Task: estimate the strained cells' stresses (r2SCAN+rVV10) result for Au2S (Pbcm) (temperature: 300, carriers: holes, doping: 19).
Answer: longitudinal modulus CL as entered in AMSET 59 GPa

Q: What does r²SCAN give for LiTb2CdPb2 (P3m1)?
A: The density is 9.38 g/cm3, the E_hull (compound itself excluded from the hull) is 43 meV per atom and the total density of states (TDOS) at EF is 0.41 per eV per atom.

Q: What does r2SCAN+rVV10 give for LiIn5Te8 (P-42m)?
A: The volume per atom is 34.9 Å3/atom.

Q: What does r2SCAN+rVV10 give for CsGeTaS5 (P1)?
A: The static εr is 14.4.

Q: What does r²SCAN give for CaGa (Cmcm)?
A: The resistivity ρ at 300 K is 40.5 uOhm cm.

Task: estimate the r²SCAN result for BaRhSi (P4/nmm).
Answer: volume per atom 28.6 Å3/atom

Task: estimate the r²SCAN result for MgPdPb (F-43m).
Answer: formation energy -0.40 eV atom⁻¹

Task: estimate the r²SCAN result for ordered LiMg0.5Zn0.5 (F-43m).
Answer: electrical resistivity of a square nanowire 8 nm wide at room temperature (r2SCAN) 19.7 uOhm cm

Q: What does r²SCAN give for ZrBeSiAs (P4/nmm)?
A: The density is 5.39 g/cm3, the E_hull (compound itself excluded from the hull) is 205 meV per atom, the atomisation energy per atom is 4.77 eV atom⁻¹ and the total density of states (TDOS) at EF is 0.35 per eV per atom.

Task: estimate the r2SCAN+rVV10 result for CaSnTe2 (R-3m).
Answer: static εr 37.6

Task: estimate the r2SCAN+rVV10 result for ZnC2H6 (Pnnm).
Answer: magnetization M 0.00 μ_B/atom

Q: What does r2SCAN+rVV10 give for ordered Na0.2Li0.8I (Cmc2_1)?
A: The formation energy is -1.36 eV atom⁻¹.

Q: What does G0W0@r2SCAN (with r2SCAN's spin-orbit coupling added) give for RbIrPbH6 (P3m1)?
A: The minimum vertical band gap from one-shot GW with spin-orbit coupling is 3.40 eV and the calculated G₀W₀+SOC gap difference Eg(direct) − Eg(fundamental) is 0.23 eV.

Task: estimate the r2SCAN+D4 result for Bi2Si2Se3I2 (P-3m1).
Answer: formation energy -0.31 eV atom⁻¹

Q: What does r2SCAN+rVV10, from the optical spectrum give for NiAs-type PtBi (P6_3/mmc)?
A: The ωp,intra is 7.26 eV.

Task: estimate the r²SCAN result for BaPdAs (P-6m2).
Answer: ρph(300 K) along the best-conducting direction (r2SCAN) 21.71 uOhm cm

Task: estimate the r2SCAN+rVV10 result for BaCu2As2 (I4/mmm).
Answer: ω_max(Γ) without LO-TO splitting 194 cm⁻¹

Task: estimate the HSE result for BaCl2 (P-62m).
Answer: calculated minimum direct band gap 5.84 eV

Q: What does optB86b-vdW give for AgMgInCl6 (P312)?
A: The volume per atom is 24.2 Å3/atom.

Q: What does HSE06+D3 give for WMo2Te6 (R3m)?
A: The calculated minimum direct band gap is 1.42 eV, the density is 8.98 g/cm3 and the E_hull (compound itself excluded from the hull) is 25 meV per atom.

Q: What does r²SCAN give for LuTe (P-6m2)?
A: The largest atom-resolved magnetic moment is 0.29 Bohr magnetons, the net magnetization is 0.17 T, the absolute value of the spin polarization at EF is 32 % and the lowest energy among non-FM spin configurations, referenced to FM is 11.9 meV per magnetic atom.

Q: What does PBEsol, Reuss's bound at 300 K give for Ho2CoGe6 (Amm2)?
A: The bulk modulus in the Reuss approximation at room temperature calculated with the PBEsol functional is 90.4 GPa.

Q: What does r²SCAN give for Fe2CoRh (Fm-3m)?
A: The density is 9.06 g/cm3, the E_hull (compound itself excluded from the hull) is 33 meV per atom, the atomisation energy per atom is 5.07 eV atom⁻¹ and the total density of states (TDOS) at EF is 0.63 per eV per atom.

Q: What does r²SCAN give for CaBiSbO6 (P312)?
A: The effective hole mass mh* along the direction of largest mass is 9.61 m0, the vertical energy spacing from the valence band edge to the next band below is 0.41 eV, the minimum energy separation to the next conduction band for states near the CBM is 3.33 eV and the smallest energy separation to the next band among states near the valence band maximum is 0.12 eV.

Q: What does r²SCAN give for YPd2Ge2 (I4/mmm)?
A: The volume per atom is 18.2 Å3/atom.

Task: estimate the r2SCAN+rVV10 result for TaNCl (R-3m).
Answer: volume per atom 16.0 Å3/atom

Q: What does a calculation of effective masses (r2SCAN on HSE06+D3's structure, without spin-orbit coupling) give for rock-salt SrS (Fm-3m)?
A: The mh* along the lightest direction is 0.88 m0, the effective hole mass mh* along the direction of largest mass is 0.88 m0, the vertical energy spacing from the valence band edge to the next band below is 0.00 eV, the minimum energy separation to the next conduction band for states near the CBM is 4.08 eV and the smallest energy separation to the next band among states near the valence band maximum is 0.00 eV.

Task: estimate the r2SCAN+rVV10 result for ThBiAs (P4/nmm).
Answer: formation energy -1.05 eV atom⁻¹

Task: estimate the r2SCAN+rVV10 result for Y2AgHg3 (Pmm2).
Answer: density 10.72 g/cm3, atomisation energy per atom 2.84 eV atom⁻¹ and total density of states (TDOS) at EF 0.51 per eV per atom

In experiments on Cs2TiBr6 (Fm-3m), the optical gap is 1.81 eV (vacancy-ordered double perovskite, cubic, powder, optical absorption).
Task: estimate the evGW0 result for Cs2TiBr6 (Fm-3m).
Answer: calculated energy gap 4.48 eV

Task: estimate the phonons alone in r2SCAN, at 300 K result for CaBeAl2Si (I4mm).
Answer: r2SCAN electron mean free path at room temperature 12.5 nm

Task: estimate the r2SCAN+D4 result for AgRh(CO3)2 (P-31c).
Answer: formation energy -1.12 eV atom⁻¹